{"compound": "CuAl3O5", "space_group": "P-1", "method": "r2SCAN", "magnetic moment [μB/atom]": 0.00}
{"compound": "LaV3O6", "space_group": "P2_1/c", "method": "HSE06", "maximum on-site magnetic moment [μ_B]": 1.55, "saturation magnetisation μ_0M_s [T]": 0.00, "ferromagnetic stabilization energy relative to the lowest competing magnetic order [meV per magnetic atom]": -20}
{"compound": "CaB2H8", "space_group": "C222", "method": "r2SCAN", "density [g cm⁻³]": 1.32, "energy relative to competing phases [meV/atom]": 242, "cohesive energy Ec [eV/atom]": 3.17, "experiment": "CaB2H8 (phase not stated): density = 1.069 g/cm³"}
{"compound": "MnRh3Sb4", "space_group": "P2_1", "method": "r2SCAN+rVV10", "formation enthalpy [eV/atom]": -0.43}
{"compound": "ScTi4Mn2", "space_group": "I4/mmm", "method": "PBEsol", "formation enthalpy [eV/atom]": -0.02}
{"compound": "YMgFe2", "space_group": "P4/nmm", "method": "r2SCAN", "calculated Eg [eV]": 0.00}
{"compound": "GaSe", "space_group": "P4_2/ncm", "method": "r2SCAN+rVV10", "volume [Å^3/atom]": 23.0, "experiment": "GaSe (P63/mmc): volume = 24.13 Å³/atom (diffraction)"}
{"compound": "CuMgO2", "space_group": "C2/m", "method": "r2SCAN", "formation enthalpy [eV/atom]": -1.82}
{"compound": "BaSi2", "space_group": "P42/nmc", "method": "LAK", "formation enthalpy [eV/atom]": -0.28, "experiment": "BaSi2 (Pnma): formation enthalpy = -36.6 kcal/mol (298 K)"}
{"compound": "LaF3", "space_group": "Pnma", "method": "r2SCAN", "density [g cm⁻³]": 5.69, "energy relative to competing phases [meV/atom]": 12, "cohesive energy Ec [eV/atom]": 6.14, "experiment": "LaF3 (P-3c1): density = 5.94 g/cm³ (given as specific gravity), cohesive energy = 6.13 eV per atom (heats of formation)"}
{"compound": "YGa4N5", "space_group": "Pmn2_1", "method": "r2SCAN", "density [g cm⁻³]": 5.96, "energy relative to competing phases [meV/atom]": 83, "cohesive energy Ec [eV/atom]": 4.77}
{"compound": "Tl4SnS3", "space_group": "Cm", "method": "r2SCAN+rVV10", "magnetic moment [μB/atom]": 0.00}